Volume: theory against experiment

K3DySi2O7 (P63/mcm)
- lab: 15.52 Å³/atom (diffraction)
- calculated, r2SCAN meta-GGA: 15.48 Å³/atom

rock-salt ZrO
- lab: 12.33 Å³/atom (diffraction)
- calculated, DFT (PBE): 12.14 Å³/atom
- calculated, HSE06 hybrid DFT: 11.74 Å³/atom
- calculated, r2SCAN meta-GGA: 11.97 Å³/atom
- calculated, TM: 11.99 Å³/atom
- calculated, HISS+SOC: 11.69 Å³/atom
- calculated, DFT (PBEsol): 11.6 Å³/atom
- calculated, DFT-LDA: 11.36 Å³/atom
- calculated, LAK: 12.46 Å³/atom

Li2La2Ge3 (Cmcm)
- lab: 21.55 Å³/atom (200 K, diffraction)
- calculated, DFT (PBEsol): 20.98 Å³/atom
- calculated, r2SCAN+rVV10: 21.5 Å³/atom
- calculated, r2SCAN meta-GGA: 21.75 Å³/atom
- calculated, LAK: 22.51 Å³/atom
- calculated, PET-MAD-S 1.6 (machine-learned potential): 21.8 Å³/atom
- calculated, DFT (PBE): 21.86 Å³/atom

C2H8CdCl2N4S2 (Pmn21)
- lab: 13.12 Å³/atom (293 K, diffraction)
- lab: 13.00 Å³/atom (293 K, diffraction)
- calculated, r2SCAN+rVV10: 12.39 Å³/atom

C10H14Cl6N4Sn (P-1)
- lab: 13.00 Å³/atom (293 K, diffraction)
- calculated, r2SCAN+rVV10: 12.31 Å³/atom

Rb5Zr4F21 (P21)
- lab: 16.77 Å³/atom (diffraction)
- calculated, r2SCAN+rVV10: 16.14 Å³/atom
- calculated, r2SCAN meta-GGA: 16.67 Å³/atom

K2MoO3(SeO3) (P21/c)
- lab: 16.50 Å³/atom (diffraction)
- calculated, r2SCAN meta-GGA: 16.39 Å³/atom

K2Dy4Cu4S9 (C2/m)
- lab: 21.20 Å³/atom (diffraction)
- calculated, DFT (PBE): 21.51 Å³/atom
- calculated, r2SCAN+rVV10: 20.77 Å³/atom
- calculated, r2SCAN meta-GGA: 21.12 Å³/atom

tetragonal BaO2 (I4/mmm)
- lab: 16.52 Å³/atom (diffraction)
- calculated, r2SCAN meta-GGA: 16.59 Å³/atom
- calculated, DFT (PBEsol): 16.03 Å³/atom
- calculated, DFT-LDA: 15.66 Å³/atom
- calculated, GAM: 17.44 Å³/atom
- calculated, PBE0: 16.53 Å³/atom
- calculated, DFT (PBE): 16.98 Å³/atom
- calculated, r2SCAN+D3(BJ)-ATM: 16.45 Å³/atom
- calculated, r2SCANh: 16.49 Å³/atom

hcp Sc (P63/mmc)
- lab: 24.97 Å³/atom (diffraction)
- lab: 24.81 Å³/atom (diffraction)
- lab: 25.00 Å³/atom (diffraction)
- calculated, vdW-DF-cx: 23.71 Å³/atom
- calculated, DFT-LDA: 22.53 Å³/atom
- calculated, BEEF-vdW: 24.42 Å³/atom
- calculated, PET-MAD-S 1.6 (machine-learned potential): 25.23 Å³/atom
- calculated, r2SCAN meta-GGA: 24.95 Å³/atom
- calculated, TPSS: 24.1 Å³/atom
- calculated, PBE+D3: 23.46 Å³/atom
- calculated, DFT (PBE): 24.64 Å³/atom

C4H8Cl2N8Zn (P-1)
- lab: 12.40 Å³/atom (diffraction)
- calculated, r2SCAN+rVV10: 11.57 Å³/atom

Ga4SnSe7 (Pc)
- lab: 26.25 Å³/atom (293 K, diffraction)
- calculated, r2SCAN meta-GGA: 27.09 Å³/atom
- calculated, PBE0: 27.38 Å³/atom
- calculated, MS2: 26.97 Å³/atom
- calculated, DFT (PBEsol): 26.18 Å³/atom
- calculated, HSE06 hybrid DFT: 27.08 Å³/atom
- calculated, DFT-LDA: 25.11 Å³/atom
- calculated, DFT (PBE): 28.21 Å³/atom
- calculated, BEEF-vdW: 28.71 Å³/atom